Calculated properties

According to PET-OMAD-S+D3(BJ) (machine-learned potential), a sheet of trigonal PtS2 (P-3m1, No. 164) (1 layer) has a cleavage energy of 0.91 J/m².
At the DFT-r2SCAN level, a neutral selenium-on-copper antisite defect (Se_Cu) (site 1 of 3) in trigonal CuNiSe2 (P3m1, No. 156) (36-atom cell) shows a density of states within about 0.4 eV of the Fermi level of 0.518 states/eV per atom.
At the rev-vdW-DF2 level, tetragonal Ti2CTe2 (I4/mmm, No. 139) shows a calculated band gap of 0.00 eV.
According to DFT (LDA), a (001)-oriented surface of niningerite (MgS) (12.9 Å film) (remark: doubtful: it includes the strain energy of another functional's geometry) has a surface energy of 0.59 J/m².
According to DFT (LDA), a sheet of 1T-TiSe2 (1 layer) has a cleavage energy of 0.30 J/m².
According to HSEsol, tin substituting for indium (Sn_In) (site 3 of 4) in trigonal In2AlP2Sb (P3m1, No. 156) (1 in 12) (remark: doubtful: the step to a band edge, which was taken from another method's bands, may not hold here) has a calculated gap between filled and empty levels of 0.000 eV.
Experiment gives bulk SnO2 (rutile, P42/mnm) a band gap of 3.8 eV (powder, UV-vis-NIR diffuse reflectance). According to optB88-vdW, a trigonal SnO2(0001) slab (P3_221, No. 154) (10.6 Å film) has a calculated band gap of 1.26 eV.
According to DFT-r2SCAN, a monoclinic GaAlSb2(010) slab (Cm, No. 8) (5.6 Å film) has a work function of 4.43 eV.
According to PBE0, aluminum substituting for germanium (Al_Ge) (next to 1 Ge and 3 Si) in hexagonal Ge3Si (P6_3mc, No. 186) (under -1.6% of biaxial strain in the (0001) plane, 16.7% Al) (remark: doubtful: the step to a band edge, which was taken from another method's bands, may not hold here) has a calculated gap between filled and empty levels of 0.000 eV.
According to r2SCAN+D3(BJ), a chalcopyrite GaAlP2(110) slab (7.7 Å film) has an electron affinity of 4.20 eV.
Measurements on WS2 (R3m) find an ionisation energy of 5.74 eV (film, 1 layer). According to DFT (LDA), a sheet of 2H-WS2 (P63/mmc) (2 layers) has an ionization potential of 5.59 eV.
According to DFT-r2SCAN, a neutral As-on-In antisite (site 2 of 2) in In2AlAs3 (P3m1) (24-atom cell) has a mean outward shift of the defect site's first shell of neighbours of 0.003 Å and a largest shift of a host atom of 0.066 Å.
According to DFT-PBE, an orthorhombic IrPtGe2(100) slab (Pmn2_1, No. 31) (7.3 Å film) has a density of states within about 0.4 eV of the Fermi level of 0.510 states/eV per atom.
Experiment gives bulk HfO2 (phase not stated) a band gap of 5.6 eV. According to DFT-PBEsol, the (100) surface of HfO2 (P42/nmc) (7.1 Å film) has a calculated band gap of 3.76 eV.
At the DFT-PBEsol level, a neutral fluorine vacancy (V_F) in tetragonal Y3Si2F (P-4m2, No. 115) (24-atom cell) shows a mean outward shift of the defect site's first shell of neighbours of 0.070 Å and a largest shift of a host atom of 0.165 Å.
According to DFT-PBE, an orthorhombic CoCuAl2(100) slab (Pmn2_1, No. 31) (4.1 Å film) has a work function of 4.56 eV.